Calculated properties

- SnPtS4 (P2/m), two-dimensional (2D) nanosheet, 2-layer: DFT (LDA) ionization potential (IP) 6.3 eV
- Hf2ZrS6 (C2/m), sheet, 2 layers: RPBE ionization potential (IP) 6.2 eV
- Ga2AsSb (11-20) (R3m), film thickness 6.3 Å: DFT (PBEsol) ionization potential (IP) 4.8 eV
- o-HfO2 (100) (Pca2_1), film thickness 7.8 Å: DFT (PBEsol) (remark: doubtful: a label or description may not fit the structure that was computed) ionization potential (IP) 7.2 eV
- 3R-MoSe2, two-dimensional (2D) nanosheet, 2-layer: PW91 (remark: doubtful) ionization potential (IP) 5.0 eV
- BeZnSTe (010) (Cm), film thickness 7.7 Å: DFT (LDA) ionization potential (IP) 5.9 eV
- ZrSnS4 (Imma), (110) surface, 10.2 Å film: DFT (PBE) ionization potential (IP) 6.2 eV
- ZrS2, two-dimensional (2D) nanosheet: DFT (PBEsol) ionization potential (IP) 6.4 eV
- CdZn4Te5 (R3m), (11-20) surface, 8.7 Å film: DFT (PBEsol) ionization potential (IP) 5.2 eV
- zinc-blende GaN (F-43m), (110) surface, 6.4 Å film: hybrid DFT (HSE06) ionization potential (IP) 6.5 eV [experiment: GaN (P63mc): ionisation energy 7.5 eV (p-type; sum of electron affinity and band gap)]
- MnWO4 (001) (P2/c), film thickness 7.5 Å: DFT (PBEsol) ionization potential (IP) 5.3 eV
- Mg2SiSe6S (R3), sheet, 1 layer: DFT (LDA) (remark: doubtful) ionization potential (IP) 5.9 eV
- Ba5P4 (001) (Pnma), film thickness 8.4 Å: DFT (r2SCAN) ionization potential (IP) 2.1 eV
- Li3As (110) (Fm-3m), film thickness 15.2 Å: HSE03 ionization potential (IP) 4.3 eV
- SnGe4SeTe4 (11-20) (R3m), film thickness 4.2 Å: DFT (r2SCAN) ionization potential (IP) 5.0 eV
- 2H-WTe2 (P63/mmc), sheet, 2 layers: HSE06@PBE ionization potential (IP) 4.7 eV
- BaSr2O3 (P-3m1), (10-10) surface, 12.8 Å film: HSE06@PBE ionization potential (IP) 3.7 eV
- B3N2As (100) (Imm2), film thickness 4.3 Å: DFT (LDA) ionization potential (IP) 5.9 eV
- α-quartz SiO2 (P3221), (0001) surface, 7.3 Å film: DFT (PBEsol) ionization potential (IP) 8.5 eV [experiment: SiO2 (amorphous): ionisation energy 9.4 eV]
- HfSSe (P3m1), two-dimensional (2D) nanosheet, 1-layer slab: PBE+D3(BJ) ionization potential (IP) 5.7 eV
- Sr2HfSnO6 (100) (I4/m), film thickness 11.5 Å: DFT (PBEsol) ionization potential (IP) 5.8 eV
- PbSnSSe (11-20) (R3m), film thickness 6.3 Å: DFT (PBEsol) ionization potential (IP) 4.3 eV
- CrIBr2, sheet: vdW-DF2 ionization potential (IP) 6.0 eV
- GeO (P4/nmm), two-dimensional (2D) nanosheet, 3-layer: r2SCAN+rVV10 ionization potential (IP) 5.1 eV
- CsTlClI (110) (P4mm), film thickness 13.7 Å: DFT (r2SCAN) ionization potential (IP) 5.0 eV
- Ga3Te2Se (Cm), two-dimensional (2D) nanosheet, 2-layer: r2SCAN+rVV10 ionization potential (IP) 5.3 eV
- α-SnSe (Pnma), two-dimensional (2D) nanosheet, 3-layer: MS2 ionization potential (IP) 4.5 eV [experiment: SnSe (orthorhombic (GeS-type, Pnma)): ionisation energy 4.92 eV ((100) face, XPS secondary cut-off)]
- BaZnPF (P4/nmm), (100) surface, 4.2 Å film: HSE06@PBE ionization potential (IP) 4.6 eV
- orthorhombic CrI2, two-dimensional (2D) nanosheet, 2-layer: PBE+D3(BJ) ionization potential (IP) 4.4 eV
- Pb2SnSe3 (11-20) (P-3m1), film thickness 8.6 Å: DFT (r2SCAN) ionization potential (IP) 4.5 eV
- BiSbSe2Te (R3m), two-dimensional (2D) nanosheet, 3-layer: hybrid DFT (HSE06) (remark: doubtful) ionization potential (IP) 5.7 eV
- MoSeTe (R3m), two-dimensional (2D) nanosheet, 1-layer slab: DFT (LDA) (remark: doubtful) ionization potential (IP) 5.0 eV